Calculated properties

crystal & symmetry & system & functional & remark & result & experimental value \\
\hline
monoclinic In$_2$AlGaAs$_4$ & Pm & +0.75% equibiaxial strain in (010) & DFT (PBE) & - & volume 26.7 Å³ per atom & - \\
alpha-anhydrous cadmium sulfate & - & - & PW91 & - & mean electron mass 0.43 electron masses & - \\
hexagonal TaWMoP$_3$ & P$\bar{6}$m2 & ordered P$\bar{6}$m2 structure with 14% unlike-atom pairs & DFT (PBEsol) & - & density 10.50 g/cm³; mean distance to the nearest neighbour 2.457 Å; lattice constant a 3.231 Å; lattice constant c 19.37 Å & - \\
monoclinic CoNi$_3$Ge$_4$ & Pm & uniaxially strained by -3% along [001] & DFT (PBEsol) & - & longest distance from Ni to its first shell of neighbours 2.754 Å; mean transverse strain 1.055 % & - \\
SnSi5 & P21/m & -2% biaxial strain in the (001) plane & r2SCAN+rVV10 & - & volume 21.5 Å³ per atom & - \\
ScBiSe$_2$Te & - & freestanding sheet & DFT (PBE) & - & mean in-plane Young's modulus of the sheet 62.36 N/m & - \\
orthorhombic Hf$_2$Ti$_3$N$_5$ & Immm & +1.6% equibiaxial strain in (001) & DFT (PBEsol) & - & volume 10.4 Å³ per atom & - \\
tetragonal InGa$_5$Sc$_2$N$_8$ & P$\bar{4}$2m & - & MACE-MPA-0 (machine-learned potential) & - & lowest optical phonon at the zone centre (negative if imaginary) 97.63 cm⁻¹ & - \\
ZrCr2Nb2N5 & Imm2 & - & PET-OMat-S (machine-learned potential) & not the ground state & lowest optical phonon at the zone centre (negative if imaginary) -173.5 cm⁻¹ & - \\
α-caesium lead triiodide & - & - & DFT (PBEsol) & - & volume 49.1 Å³ per atom & CsPbI3 (Pnma): volume 44.51 Å³/atom (295 K, diffraction) \\
NiAs-type NiBi & P63/mmc & +2% uniaxial strain along [0001], other dimensions held & DFT-LDA & - & calculated band gap 0.00 eV & unstrained NiBi (B8_1, P63/mmc): band gap 0 eV (a metal, no gap) \\
monoclinic Mg$_3$CdO$_4$ & P2/m & - & DFT (PBE) & - & volume 10.7 Å³ per atom & - \\
hexagonal CdSiN$_2$ & P$\bar{6}$m2 & - & r2SCAN+rVV10 & - & energy of formation 0.96 eV per atom & - \\
MgZnO2 & P3m1 & - & DFT (PBEsol) & - & mean electron mass 0.24 electron masses & - \\
TaTiN2 & Imm2 & +1% biaxial strain in the (010) plane & DFT (PBE) & - & calculated band gap 0.00 eV & - \\
monoclinic MnNiP$_2$S$_6$ & C2 & +2.4% equibiaxial strain in (001), other strain components zero & vdW-DF-C09 & - & largest spin moment on one atom 4.290 μB & - \\